DFT results

* Bi2O2S [Pnnm]: N12 (remark: doubtful) directionally averaged hole effective mass (harmonic mean) 1.190 m_e
* monoclinic C2H3AuClN [#11], at a pressure of 2 GPa: SevenNet-l3i5+D3(BJ) (machine-learned potential) volume 12.2 Å^3/atom
* orthorhombic Mn4BeSe3Te2 [#44]: r2SCAN (remark: not the ground state) ΔEf -0.71 eV/atom
* cubic ordered LuAs0.25P0.75 [#221]: r2SCAN bulk modulus K 92 GPa
* WReS2Te2 [Cm], at 4 GPa: r²SCAN+D3(BJ) largest Te–ligand distance in the first coordination shell 2.752 Å, volume change -6.834 %
* orthorhombic C14H8N2Se3 [#29], at a pressure of 2 GPa: MS0 directionally averaged hole effective mass (harmonic mean) 4.225 m_e
* rhombohedral ReKBr6 [#148], biaxial ε∥ = -2%, (0001) plane: PET-OMat-S (machine-learned potential) volume 35.2 Å^3/atom
* Ga6P4SbAs [C222]: PET-OMAD-S (machine-learned potential) lowest optical-branch frequency at the BZ center (negative for an imaginary mode) 70.46 1/cm
* rock-salt SnTe [#225], uniaxial strain ∥ [001]: -2.4%: HSE12 volume 31.4 Å^3/atom [experiment: unstrained SnTe (Fm-3m): volume 31.55 Å³/atom (diffraction)]
* triclinic C10H14N4O3 [#2]: TASK electron effective mass m* 2.08 m_e
* Sb6S4Se2Te3 [Cm]: r²SCAN+D3(BJ) electron effective mass m* 0.29 m_e
* MgZn4SeTe4 [R3m]: r2SCAN ρ 5.125 g/cm^3, mean nearest-neighbour distance 2.606 Å, a 4.304 Å, c-axis lattice parameter 53.03 Å, average distance from the Zn site to its 4 nearest neighbors 2.619 Å
* tetragonal SnZrLaKO6 [#112]: PBEsol ΔEf -2.76 eV/atom
* orthorhombic Ni2Co3Rh [#38], biaxial ε∥ = +1.2%, (001) plane: PBEsol volume 11.2 Å^3/atom
* Ruddlesden-Popper Sr2TiO4 [I4/mmm]: vdW-DF-cx volume 13.6 Å^3/atom [experiment: volume 13.58 Å³/atom (diffraction)]
* orthorhombic W6MoTa [#65]: PBEsol+DMFT largest long-lived d-shell local moment in the paramagnetic state 0.057 Bohr magnetons, highest instantaneous on-site magnetic moment of the d electrons 1.718 Bohr magnetons, quasi-particle mass in units of the bare band mass 1.010